Simulation summary

SnPb2Se2Te (P3m1), substitutional antimony impurity at the tin site (Sb_Sn), 1 in 4 | TM (remark: doubtful: it includes the strain energy of another functional's geometry) | substitution energy: 1.1 eV
GaIn4As5 (R3m) | HSE06 | theoretical smallest direct gap: 0.335 eV; vs observed: In0.8Ga0.2As (alloy, zinc blende, F-43m): band gap 0.51 eV (film, 300 K, photoluminescence)
ZnRh2B (P2_1/m), neutral rhodium antisite on the zinc site (Rh_Zn), 32-atom cell | r²SCAN+SOC | density of states within about 0.4 eV of the Fermi level: 0.431 states/eV per atom
ZrP2O6F2, neutral fluorine vacancy (V_F) in a sheet, 33-atom cell | WC (remark: doubtful) | electron affinity: 4.6 eV
Fe2YBSi (I4mm) | PBEsol (remark: doubtful: it relaxed to a cell whose proportions differ from the given one's by over 8%) | lowest optical phonon at the zone centre (negative if imaginary): 181.6 cm⁻¹
Sn3Ru4Sc (I4/mmm) | r2SCAN | density of states within about 0.2 eV of the Fermi level: 0.184 states/eV per atom
ZrNbSe2Te2 (P2/m) | SOGGA | density of states within about 0.4 eV of the Fermi level: 0.550 states/eV per atom
(110) Zn4PtY5 surface (P4/mmm), 10.0 Å film | HSE06 (remark: doubtful: it includes the strain energy of another functional's geometry) | surface energy: 1.2 J/m2
Rh6SrGeAs3 (P-6m2), substitutional tin impurity at the arsenic site (Sn_As), 1 in 9 | PBEsol | density of states within about 0.4 eV of the Fermi level: 0.454 states/eV per atom
NbZr5B4C (C2/m) | MACE-MPA-0 (machine-learned potential) | transverse speed of sound in a polycrystal: 3.941 km/s | elastic Debye temperature: 527.4 K
Pd3MgO6 (Cmmm), substitutional sodium impurity at the magnesium site (Na_Mg), 1 in 4 | HSE06 (remark: doubtful: it includes the strain energy of another functional's geometry) | substitution energy: 3.9 eV
MoWS2Te2, two-dimensional structure | HISS (remark: doubtful) | ionization energy: 4.9 eV
bcc Nb, zinc at a substitutional site (Zn_Nb), 1 in 32 | vdW-DF3-opt1 | density of states within about 0.4 eV of the Fermi level: 1.306 states/eV per atom
ScInO3 (R3), Cd substituting for In (site 1 of 2), 1 in 8 | r2SCAN | net spin moment of the cell: 1 μB | largest spin moment on one atom: 0.136 μB
Al7Ag2La2Sr (C2/m), neutral lanthanum antisite on the silver site (La_Ag), 36-atom cell | OFR2 | density of states within about 0.4 eV of the Fermi level: 0.451 states/eV per atom
PbIn7O12 (P1), close pair | vdW-DF2 | theoretical widest gap near the Fermi level: 0.604 eV | theoretical gap between filled and empty levels: 0.604 eV
Sn2Zr5HfGe (Amm2) | SevenNet-0 (machine-learned potential) | shear modulus (Hill average): 19.77 GPa | Young's modulus (Hill average): 55.75 GPa | highest zone-centre vibration of the computed cell: 227.2 cm⁻¹ | energy of mixing from Hf6Sn2Ge and Zr6Sn2Ge in the P-62m structure: -6.312 meV/atom | Poisson's ratio (Hill average): 0.410 | longitudinal speed of sound in a polycrystal: 4.066 km/s
Si2N2O (Cmc2_1) | HSE06 | volume: 12 Å³/atom; vs observed: volume 11.76 Å³/atom (diffraction)
Hf3Te2 (I4/mmm), substitutional sulfur impurity at the tellurium site (S_Te), 10% S | SOGGA11 | density of states within about 0.4 eV of the Fermi level: 0.535 states/eV per atom
Sc5Y3N8 (Cm), neutral nitrogen vacancy (V_N) (site 5 of 8), 32-atom cell | r2SCAN | mean outward shift of the defect site's first shell of neighbours: 0.068 Å | largest shift of a host atom: 0.115 Å
Al5In3N6P2 (P3m1) | r²SCAN+D3(BJ) | density of states within about 0.4 eV of the Fermi level: 0.052 states/eV per atom
MnRb2F5 (P4/mmm), substitutional nickel impurity at the manganese site (Ni_Mn), 1 in 4 | WC (remark: doubtful: the moment doesn't fit the electron count, so bands are partly filled on this k-mesh) | net spin moment of the cell: 2.829 μB | largest spin moment on one atom: 3.257 μB
(001) MoTa2Ge2Si4 surface (C2), 19.8 Å film | r²SCAN+SOC (remark: doubtful: it includes the strain energy of another functional's geometry) | surface energy: 2.0 J/m2
(010) ZnMgS2 surface (Pmc2_1), 6.8 Å film | sX-LDA | electron affinity: 3.4 eV
(100) Zr2HfN surface (Cmc2_1), 4.8 Å film | rev-vdW-DF2 | work function: 3.5 eV
Sc4CoPd2Zn (R-3m), (10-10) surface, 5.3 Å film | PBEsol | surface energy: 1.6 J/m2
PbB4O7 (Pmn2_1), substitutional phosphorus impurity at the oxygen site (P_O) (site 1 of 4), 1 in 28 | B3PW91 | theoretical widest gap near the Fermi level: 2.091 eV | theoretical gap between filled and empty levels: 2.091 eV | net spin moment of the cell: 1 μB | largest spin moment on one atom: 0.377 μB
Fe2Mn2ScLuC4 (C2) | PBEsol | energy of formation: -0.4 eV/atom
(11-20) WC-type HfS surface, 6.7 Å film | PBEsol | density of states within about 0.2 eV of the Fermi level: 0.862 states/eV per atom
(100) IrRuSrSi2 surface (I-4m2), 10.4 Å film | HSEsol (remark: doubtful: it includes the strain energy of another functional's geometry) | surface energy: 2.1 J/m2
Al2Cu8AgPt (P1) | r2SCAN | lattice constant a: 3.660 Å | lattice constant b: 3.752 Å | lattice constant c: 11.37 Å
Cu3Pt2 (C2/m), neutral copper vacancy (V_Cu) (site 1 of 2), 30-atom cell | r2SCAN | mean outward shift of the defect site's first shell of neighbours: -0.024 Å | largest shift of a host atom: 0.047 Å